Computed values

| Compound | Space group | Case | Method | Remark | Result | lab value |
|---|---|---|---|---|---|---|
| RbPtO6Br | #149 | - | CAM-B3LYP | - | calculated band gap Eg 5.96 eV | - |
| CdLa3O | #221 | - | HSE | - | arithmetic mean of the Voigt and Reuss shear moduli 36.10 GPa; Young's modulus (Voigt–Reuss–Hill average) 90.87 GPa; elastic stiffness coefficient c11 114.1 GPa; elastic stiffness coefficient c12 37.11 GPa; elastic stiffness coefficient c44 34.57 GPa; ν_VRH 0.259 | - |
| Si3C | #115 | biaxial ε∥ = +1.6%, (001) plane | M06-SX | - | electronic density of states near the Fermi level (within about 0.2 eV) 0.029 states/eV per atom | - |
| SnPtS2Se2 | #12 | +0.8% axial strain in the [001] direction | r2SCAN+D3(BJ) | - | longest S–neighbour distance in the first coordination sphere 2.576 Å; average transverse strain -0.275 % | - |
| In4Al2PSb5 | #156 | biaxial ε∥ = -3%, (0001) plane | r2SCANh | - | calculated band gap Eg 0.15 eV | - |
| LiNbRhTl | F-43m | - | GGA-PBEsol | doubtful | static εr 40.9 | - |
| Ca2NI | #194 | - | HISS | - | calculated band gap Eg 3.93 eV | - |
| In4AlSb2P3 | #8 | - | LDA | - | energy relative to the composition-weighted average of In4AlSb5 and In4AlP5 in their Imm2 forms 32.08 meV/atom | - |
| Nb6NiAu | #200 | - | rSCAN | - | calculated band gap Eg 0.00 eV | - |
| chalcopyrite ZnSiN2 | - | biaxial ε∥ = -1%, (110) plane | HSE | - | calculated Eg^dir 4.726 eV; strain-induced change in total energy 2.914 meV/atom; average in-plane stress (σxx + σyy)/2 (tensile > 0) -4.595 GPa | - |
| Sc2AlN3 | I4/mmm | +0.75% uniaxial strain along [001] | SCAN | - | calculated band gap Eg 0.66 eV | - |
| LiFeTi2O6 | #146 | - | r2SCAN+rVV10 | not the ground state | average volume per atom 10.0 Å^3/atom | - |
| WPt2Cu | Pmmm | - | r²SCAN | without LO-TO splitting | highest optical phonon frequency at Γ 201 1/cm | - |
| Ba2Te2SeS | P1 | -1.2% biaxial strain in the (001) plane | GGA-PBEsol | - | average volume per atom 34.7 Å^3/atom | - |
| Al3GaC2O2 | #42 | +0.8% axial strain in the [010] direction | SCAN+rVV10 | - | strain-induced change in total energy 0.521 meV/atom; axial stress under uniaxial loading (tensile positive) 1.814 GPa | - |
| PtAg3 | Pm-3m | - | HSE | doubtful | electronic density of states near the Fermi level (within about 0.2 eV) 0.220 states/eV per atom | - |
| BaSrCdMoO6 | F-43m | on the lattice of BaSrZnMoO6 | GGA-PBEsol | - | static εr 123.3 | - |
| MgZrIrTl | F-43m | - | LDA | - | E_f -0.34 eV per atom | - |
| MgZn3O4 | #215 | - | HISS | - | lowest optical phonon frequency at Γ (imaginary shown as negative) 149.8 1/cm | - |
| Al2BP2As | #156 | biaxial ε∥ = -0.5%, (0001) plane | r²SCAN | - | strain-induced change in total energy 0.627 meV/atom; average in-plane stress (σxx + σyy)/2 (tensile > 0) -1.064 GPa | - |
| face-centered cubic Pd | - | +2.4% axial strain in the [110] direction | GGA-PBEsol | - | electronic density of states near the Fermi level (within about 0.2 eV) 2.177 states/eV per atom; Fermi velocity averaged over the Fermi surface 2.996 10⁵ m/s; polarization-averaged intraband plasma energy 7.494 eV; orientationally averaged ρλ figure of merit 4.027 10⁻¹⁶ Ω m²; strain-induced change in total energy 3.338 meV/atom; axial stress under uniaxial loading (tensile positive) 2.722 GPa | unstrained Pd (Fm-3m): plasma energy 5.67 eV (from infrared Drude fit, optical) |
| zinc-blende BeO | - | biaxial ε∥ = +1.5%, (001) plane | GGA-PBEsol | - | average volume per atom 7.0 Å^3/atom | unstrained BeO (P63mc): volume 6.90 Å³/atom (diffraction) |
| TiNb2Al9 | Fmmm | - | PET-OMat-S (machine-learned potential) | - | lowest optical phonon frequency at Γ (imaginary shown as negative) 117.2 1/cm | - |
| WAlO4 | #12 | biaxial ε∥ = -1%, (010) plane | DD-r2SCANH | - | calculated band gap Eg 2.87 eV | - |